Simulation summary

crystal & space group & case & method & remark & result & expt. \\
\hline
Cs₂InBr₅ & #123 & at the lattice parameters of Cs₂InCl₅ & r2SCAN+SOC & - & computed lowest direct bandgap 2.106 eV & - \\
Li3NbO4 & I-42m & - & MACE-MPA-0+D3(BJ) (machine-learned potential) & - & elastic stiffness coefficient c44 46.73 GPa; Voigt-Reuss-Hill Poisson ratio ν_VRH 0.293; isotropic aggregate VP 5.827 km s⁻¹; polycrystalline transverse sound velocity 3.154 km s⁻¹; ΘD (elastic) 464.9 K & - \\
WAu₅ & #189 & ε_biax = +1.2% in the (0001) plane & EAM (force field) & - & E_strained − E_unstrained 3.180 meV/atom; mean in-plane normal stress in the tension-positive convention 2.372 GPa & - \\
zinc hexafluorotitanate (ZnTiF₆) & #225 & under an applied pressure of 12 GPa & HSE06 & - & computed band gap 6.55 eV & - \\
In₈C₄S₂TeSe & #44 & - & PBEsol & - & V/N 17.7 Å^3/atom & - \\
ZnSb2O6 & C2/m & - & rSCAN & doubtful: it includes the strain energy of another functional's geometry & E_f -1.49 eV/atom & - \\
C₇H₆FN₃O₄S₂ & #1 & ε_biax = +2.4% in the (001) plane & optB88-vdW & doubtful & harmonic mean of the directional hole effective masses 7.905 mₑ & - \\
MgScPt4Ge2 & Amm2 & - & r2SCAN & - & V/N 16.4 Å^3/atom & - \\
Sc₄RuCo & #123 & - & LDA & doubtful: it includes the strain energy of another functional's geometry & E_f -0.35 eV/atom & - \\
Mg4Pt2GaPb & P-6m2 & - & r2SCAN & - & V/N 19.2 Å^3/atom & - \\
HfTi₂Zn₂Al₂ & #12 & - & r2SCAN & - & minimum first-shell distance around Ti 2.807 angstrom; longest Ti–X distance (X = first-shell neighbor) 2.938 angstrom & - \\
PtCoNi₁₄ & #38 & - & MACE-MPA-0 (machine-learned potential) & - & lowest zone-centre optic mode frequency (negative when imaginary) 91.07 cm-1 & - \\
Ta₂PtSiGe & #87 & - & PET-OMat-S (machine-learned potential) & without LO-TO splitting & highest Γ-point phonon frequency 422 cm-1 & - \\
V₃Co₂Al & #227 & - & PBE & - & unit-cell parameter a 10.71 angstrom & - \\
In₅N₂P₃ & #44 & - & PBEsol & - & E_f -0.03 eV/atom & - \\
IrAg₂Ni & #139 & at the lattice parameters of IrCo₂Ni & PBEsol+DMFT & - & computed band gap 0.00 eV & - \\
Sc₃Se₂S₂ & #12 & +2% strain along [010], no Poisson relaxation & r2SCAN & - & mean nearest-neighbour (NN) spacing 2.623 angstrom; minimum first-shell distance around Sc 2.568 angstrom; longest Sc–X distance (X = first-shell neighbor) 2.808 angstrom & - \\
Sr₂TiRuO₆ & #225 & - & PBEsol & without LO-TO splitting & highest Γ-point phonon frequency 813 cm-1 & - \\
indium selenide chloride (InSeCl) & #59 & - & r2SCAN50 & - & computed lowest direct bandgap 4.115 eV; median energy of optical excitations 8.953 eV & - \\
NaBiTa₂O₆ & #225 & - & MACE-MPA-0 (machine-learned potential) & - & isotropic aggregate VP 5.735 km s⁻¹; polycrystalline transverse sound velocity 2.865 km s⁻¹; ΘD (elastic) 406.0 K & - \\
PtNi3Si2 & P-6m2 & at 1.5 GPa & WC & - & computed band gap 0.00 eV & - \\
Cs₂PoI₆ & #225 & ε_biax = +4.5% in the (110) plane & r2SCAN+D3(BJ) & - & V/N 49.4 Å^3/atom & unstrained Cs2PoI6 (Fm-3m): volume = 45.52 Å³/atom (diffraction) \\
VSnO2 & R-3m & - & r2SCAN & - & V/N 13.5 Å^3/atom & - \\
MnAsS₄ & #12 & FM configuration & rev-vdW-DF2 & - & net magnetization 0.34 Bohr magnetons per atom & - \\